Calculated properties

VASP (PBEsol) run on crystal of GaAs grown at anion share 0.45 and a temperature of 480 °C, with beryllium doping of 10^18.85 per cm³ finished: log10 hole carrier concentration (cm-3) = 18.85, log10 of the solubility limit in cm⁻³ = 20.26, supersaturation (μ − μ_sat) = -0.476 eV
r2SCAN+rVV10 run on Th2Mo (I4/mcm) finished: net spin moment = 0.00 μB/atom
DD-r2SCANH with spin-orbit coupling run on aluminum tantalate (I41md) finished: difference between the lowest direct and fundamental band gaps (E_dir − E_g) in DD-r2SCANH = 0.01 eV
RPBE run on lithium phosphide (Fm-3m), compare: structure finished: V_RPBE = 13.55 Å^3/atom, RPBE enthalpy of formation ΔH_f at 0 K = -0.650 eV/atom [lab value: Li3P (P63/mmc): volume 14.63 Å³/atom (167 K, diffraction)]
r2SCAN+rVV10 run on Li2CdSnSe4 (Pmn21) finished: volume per atom = 25.8 Å^3/atom [lab value: Li2CdSnSe4 (Pna21): volume 25.80 Å³/atom (293 K, diffraction)]
Our DFT code (PBEsol) run on Si: silicon with 2 Pt and 2 H added, structure 5ea0c3 finished: E_rel (start = 0) = 0.23 eV
optB86b-vdW run on CdSb2O6 (P-31m) finished: theoretical density = 6.39 g cm⁻³, decomposition energy ΔE_d (compound minus competing phases) = -49 meV atom⁻¹
r2SCAN run on Mg2Ni2Sn (P4/mbm) finished: formation energy = -0.14 eV/atom
HSE06, with the vacuum from r2SCAN+rVV10 run on Li2PtCl6(0001) (P-31m) finished: HSE06 ionisation potential (IP) = 8.52 eV, HSE06 electron affinity of the most stable surface = 5.07 eV
r2SCAN+rVV10 run on MgInBr3 (Pnma), substitutional Se impurity at the Br site (SeBr) finished: acceptor-related photoluminescence bandwidth (room temperature) = 0.51 eV, defect Huang-Rhys factor S = 50.0
r2SCAN run on Cs2BiF5 (P-1) finished: net spin moment = 0.00 μB/atom
r2SCAN+rVV10 run on barium metaniobate (Pbam) finished: theoretical density = 5.63 g cm⁻³, decomposition energy ΔE_d (compound minus competing phases) = -51 meV atom⁻¹, cohesion energy = 6.82 eV/atom [lab value: BaNb2O6 (orthorhombic): density 5.44 g/cm³ (298 K)]
RPBE run on HoPdIn(11-21) (P-62m) finished: RPBE activation energy for N2* dissociation = 1.45 eV, activation barrier E_a for dissociating gaseous N2 on the surface, calculated with the RPBE functional = 1.26 eV, final-state energy E_FS for N2 dissociation (adjacent fragments, RPBE) = -0.28 eV, RPBE energy of the N2 dissociation transition state relative to the gas-phase molecule and clean surface = 1.26 eV, adsorption energy of intact N2 (RPBE) = -0.19 eV
VASP (PBEsol with hybrid band edges) run on CuBr with 50% CuI, doped with 10^16.35 cm⁻³ Li, grown at 225 °C with anion share 0.74 finished: log10 hole carrier concentration (cm-3) = 17.86, acceptor energy level = 0.194 eV, common logarithm of the compensating charge per cubic centimetre = 17.89
r2SCAN run on Ca2IrTaO6 (R-3) finished: net spin moment = 0.00 μB/atom
r2SCAN run on Sr2LuSbO6 (C2/m) finished: shallow-donor binding energy in the hydrogenic effective-mass approximation = 24.18 meV, orbit radius of a donor electron in the hydrogenic model = 16.4 angstrom, static permittivity ε_s in the screened Coulomb potential of a point charge = 18.0
r2SCAN with broken-symmetry determinants run on NV⁻ centre (cap: 3 × Ge) in (−2, −2, +0.5)%-strained 3C-SiC finished: singlet energy relative to the triplet = 0.21 eV
r2SCAN+rVV10 run on CaMg2Bi2 (P-3m1) finished: net spin moment = 0.00 μB/atom
optB86b-vdW run on TlBiCl6 (C2) finished: theoretical density = 4.40 g cm⁻³, decomposition energy ΔE_d (compound minus competing phases) = 5 meV atom⁻¹
r2SCAN+rVV10 run on Cs3GaSe3 (P21/c) finished: formation energy = -1.31 eV/atom
r2SCAN run on chalcopyrite BeCN2 (I-42d), interstitial H finished: binding energy (BE) of one additional H atom = -2.41 eV, effective volume of one added hydrogen atom = 6.8 Å3, change in total magnetic moment of the cell on adding one H atom = 0.99 Bohr magnetons
PET-MAD, by classical dynamics run on Na3AlF6 (P21/c), element: Na, temperature: 600, vacancies: 2 (remark: an upper limit) finished: log₁₀ D*(Na) (value or upper bound, 600 K, 2% Na vacancies, uMLIP MD) = -7.12 cm²/s, base-10 logarithm of the sodium ion conductivity (or its upper limit) at 600 K with 2% vacancies on the sodium sublattice from molecular dynamics using a universal machine-learning potential = -2.18 S/cm
the study of a defect (r2SCAN, against HSE06's band edges) run on Mg2SiS4 (Fd-3m), substitutional P impurity at the S site (PS) finished: mid-gap defect formation energy in the most favourable chemical-potential limit = 1.34 eV
PBEsol run on yttrium oxyfluoride (Fddd) finished: theoretical density = 5.27 g cm⁻³ [lab value: YOF (phase not stated): density 5.18 g/cm³]